EAM (force field) predicts that tetragonal CoPt₂Pd₅ (I4/mmm) has a volume of 14.3 Å³/atom.

r²SCAN predicts that chalcopyrite AgGaSe₂ (I-42d) has a volume of 24.9 Å³/atom. As measured, AgGaSe2 (I-42d) has a volume of 24.26 Å³/atom (diffraction).